WSiC2 (R3m) (+1.6% uniaxial strain along [1-100], other dimensions held) was studied in r²SCAN, where its computed band-gap energy equals 0.00 eV.
Ni8Zn (I4/mmm, #139) was studied in SOGGA, where its mean density of states in a window of roughly ±0.2 eV centred on EF equals 1.569 states/eV per atom, its spin polarization ratio near the Fermi energy equals -69.62 % and its largest local spin magnetic moment μ_spin equals 0.495 μB.
Au2NiSn (P4/nmm, #129) was studied in GGA-PBEsol, where its bulk modulus K equals 145 GPa.
C22H24S2 (P-1, #2) (at 0.5 GPa) was studied in HSE06+D3, where its mean atomic volume equals 9.0 Å³ per atom. In the lab, C22H24S2 (P-1) at ambient pressure shows a volume of 9.79 Å³/atom (300 K, diffraction).
InAlPSb (P2_1/m, #11) (+1% biaxial strain in the (001) plane) was studied in HSE, where its computed band-gap energy equals 0.00 eV.
Within PBEsol+DMFT, Re4Fe2PtNi3 (P4mm, #99) is found to have a maximum PM-phase persistent d-shell moment of 1.676 μB and a largest instantaneous d-electron local moment of 2.211 μB.
hafnium triselenide (HfSe3) (P2_1/m, #11) (+1.5% uniaxial strain along [010]) was studied in rev-vdW-DF2, where its total energy per atom referenced to zero strain equals 1.796 meV atom⁻¹ and its applied uniaxial stress (σ > 0 for tension) equals 1.759 GPa.
Within MACE-MPA-0 (machine-learned potential), BaCa5ZrO8 (Immm, #71) is found to have a ΔEf of -3.07 eV per atom.
Ag2AlBiO4 (P2/m, #10) was studied in optB86b-vdW, where its electron effective mass equals 0.66 m0.
Rb2WBr6 (Fm-3m, #225) (on the lattice of Rb2UBr6) was studied in HSE, where its computed band-gap energy equals 0.00 eV.
Within r2SCAN+D3(BJ)+SOC, Zn2Al3 (P-3m1) is found to have a mean atomic volume of 16.9 Å³ per atom.
wolfram (W) (Fd-3m, #227) was studied in LDA, where its mean atomic volume equals 16.1 Å³ per atom. When W (Im-3m) is measured, the volume is 15.85 Å³/atom (298 K, diffraction).
SnGe3Se3Te (Amm2, #38) (-1% biaxial strain in the (100) plane) was studied in HSE, where its mean atomic volume equals 24.6 Å³ per atom.
Within EAM (force field), Ag2CuAl4 (R3m, #160) (remark: doubtful: it relaxed to a cell whose proportions differ from the given one's by over 8%) is found to have a mean atomic volume of 16.1 Å³ per atom.
Within HSE, PbMg2Cl6 (P-31m) is found to have a computed band-gap energy of 5.26 eV.
UWN4 (P4/mmm) (+0.5% biaxial strain in the (001) plane) was studied in r²SCAN (remark: without LO-TO splitting), where its ω_max(Γ) equals 747 cm-1.
Within GGA-PBEsol, Ba5AuZn4 (P4/mmm, #123) (-1.5% uniaxial strain along [100]) is found to have a mean atomic volume of 31.1 Å³ per atom.
Within HSE, Na2HfCl4Br2 (C2/m) is found to have a mean atomic volume of 32.0 Å³ per atom.
Fe7Ge (I4/mmm, #139) was studied in GGA-PBEsol, where its mean atomic volume equals 11.3 Å³ per atom.
Within PBEsol+DMFT, Gd2Mn2O7 (C2/m, #12) is found to have a maximum PM-phase persistent d-shell moment of 2.792 μB and a largest instantaneous d-electron local moment of 3.083 μB.
Within PET-OMAD-S (machine-learned potential), Ag3AuCd2O8 (P-1, #2) is found to have a mean atomic volume of 12.4 Å³ per atom.
Within GGA-PBEsol, Hf4Zr2FeAs2 (Amm2, #38) (-2% uniaxial strain along [010]) is found to have a computed band-gap energy of 0.00 eV.
Within GGA-PBEsol, YMnRh2 (Pmmm, #47) is found to have a mean density of states in a window of roughly ±0.4 eV centred on EF of 0.552 states/eV per atom and a largest local spin magnetic moment μ_spin of 3.698 μB.
HfTa2SiC4 (P3m1, #156) was studied in r²SCAN, where its ΔEf equals -0.18 eV per atom.